Within PET-MAD-S 1.6 (machine-learned potential), a sheet of ZrSnS4 (remark: without LO-TO splitting) is found to have a highest optical phonon frequency at Γ of 352 cm-1. cubic ScN (under uniaxial strain of +2.4% in the [110] direction) was studied in PBE (remark: without LO-TO splitting), where its highest optical phonon frequency at Γ equals 307 cm-1. Experimentally, ScN (Fm-3m) has a highest zone-centre phonon of 340.7 cm⁻¹ (film, spectroscopic ellipsometry). Ge2 Pb1 Si1 [P3m1] was studied in PET-OMAD-S (machine-learned potential) (remark: without LO-TO splitting), where its highest optical phonon frequency at Γ equals 348 cm-1. Within PBEsol, CsAgO [I4/mmm] (started as I-4m2) (remark: without LO-TO splitting) is found to have a highest optical phonon frequency at Γ of 503 cm-1. A15 Nb3Pt [Pm-3n] was studied in PBE (remark: without LO-TO splitting), where its highest optical phonon frequency at Γ equals 263 cm-1. Within LDA, the aluminum gallium antimonide AlGaSb2 [P-4m2] (remark: without LO-TO splitting) is found to have a highest optical phonon frequency at Γ of 334 cm-1. Within PBE, the zirconium hafnium oxide ZrHfO4 [P-4m2] (at 12 GPa) (remark: without LO-TO splitting) is found to have a highest optical phonon frequency at Γ of 683 cm-1. Within PBEsol, the tungsten molybdenum oxide WMoO6 [Pmm2] (remark: without LO-TO splitting) is found to have a highest optical phonon frequency at Γ of 964 cm-1.